First-principles data

HSE run on Hf2SSe3 [P3m1, #156], +2.4% [11-20] uniaxial strain finished: theoretical Eg (direct) = 1.824 eV; vs expt.: unstrained Hf2SSe3 (alloy, P-3m1): band gap 1.35 eV (300 K, optical absorption edge)
HSE06@PBE run on AlInGa2As4 (aluminum indium gallium arsenide) [P-4m2, #115] finished: theoretical Eg (direct) = 1.088 eV
GW (G₀W₀@PBE) run on SnSiC2 [P6_3mc, #186], -0.5% [0001] uniaxial strain finished: theoretical Eg (direct) = 2.908 eV
mBJ run on rocksalt potassium hydride finished: theoretical Eg (direct) = 6.125 eV
HSE06+D3(BJ) run on silver antimony selenide [P3m1, #156] finished: theoretical Eg (direct) = 0.743 eV
GGA-PBEsol run on AgYS2 (silver yttrium sulfide) [R-3m, #166], constrained to the NaYS2 lattice finished: theoretical Eg (direct) = 2.278 eV
GGA-PBEsol run on rubidium hexafluorosilicate [Fm-3m, #225] finished: theoretical Eg (direct) = 7.274 eV
HSE run on CdSnO2 (cadmium tin oxide) [P4mm, #99] finished: theoretical Eg (direct) = 1.605 eV